Calculated properties

With r2SCAN meta-GGA, we obtain for wüstite (ferrous oxide) (ε_[111] = +4.5%, uniaxial) a mean density of states in a window of roughly ±0.2 eV centred on EF of 0.616 states/eV per atom, a Fermi-surface average of vF of 3.038 10⁵ m/s, a spin polarization near EF of -99.97 % and a maximum local spin moment of 3.676 μ_B. In the lab, FeO (Fm-3m) shows an ordered moment of 4.03 μB (for Fe, for the composition Fe₀.₉₉O, at 8 K, by neutron diffraction, on a powder).
With GGA-PBE, we obtain for CoAg₃ [#187] a total magnetic moment per atom of 0.5 Bohr magnetons per atom.
Calculations on ordered Hf₀.₅Zr₀.₅Se₁.₂₅Te₀.₇₅ [#6] ((100) plane strained biaxially by +2.4%) with PBE+D3(BJ) yield a maximum first-shell bond length around zirconium of 2.926 Å and a strain perpendicular to the (100) plane of -0.992 %.
Calculations on Sc₆GaN₇ [#71] ((001) plane strained biaxially by -0.5%) with GGA-PBEsol yield a total energy per atom referenced to zero strain of 0.919 meV/atom and a mean biaxial stress (tension positive) of -2.458 GPa.